compound & space group & system & functional & remark & highest-frequency Γ mode without LO–TO splitting [1/cm] & lab value \\
\hline
KLiCdS2 & C2/m & - & DFT-PBEsol & without LO-TO splitting & 395 & - \\
TiHf2NbO8 & Cm & - & SevenNet-l3i5 (machine-learned potential) & without LO-TO splitting & 742 & - \\
Cd$_4$MgS$_5$ & No. 119 & - & PET-MAD-S 1.6+D3(BJ) (machine-learned potential) & without LO-TO splitting & 365 & - \\
ZrGaCd2 & I4/mmm & - & PET-OMAD-S (machine-learned potential) & without LO-TO splitting & 200 & - \\
Zn$_3$SiO$_2$F$_6$ & No. 164 & - & SevenNet-l3i5+D3(BJ) (machine-learned potential) & without LO-TO splitting & 710 & - \\
Zn$_2$GaBiO$_6$ & No. 146 & - & MACE-MPA-0 (machine-learned potential) & without LO-TO splitting & 575 & - \\
YTaO$_4$ (yttrium tantalate) & No. 115 & at 5 GPa & DFT-PBEsol & without LO-TO splitting & 685 & YTaO4 (C2/c) at ambient pressure: highest zone-centre phonon = 825 cm⁻¹ (powder, Raman at room temperature) \\
MgCd6Se5Te2 & R3m & - & PET-OMat-S (machine-learned potential) & without LO-TO splitting & 294 & - \\